DFT results

1. silicon(IV) selenide (I-42d): r2SCAN+rVV10 volume per atom 25.6 Å³ per atom; vs expt.: SiSe2 (Ibam): volume = 28.25 Å³/atom (diffraction)
2. Chevrel-phase Mo3S4: r2SCAN+rVV10 calculated energy band gap 0.00 eV; vs expt.: band gap = 0 eV (Mo6PbS8 type, a metal, no gap)
3. ordered In0.75Ga0.25Se (P3m1), gap: G0W0, wavelength: 248, period: 100, width: 30, height: 150: Meep, on r2SCAN with the gap of G0W0@r2SCAN wire-grid polarizer extinction ratio at 248 nm 42.8 dB, WGP transmission T (λ = 248 nm) 37 %
4. Tl2Si2O5 (Fm-3m): hybrid DFT (HSE06) calculated energy band gap 3.92 eV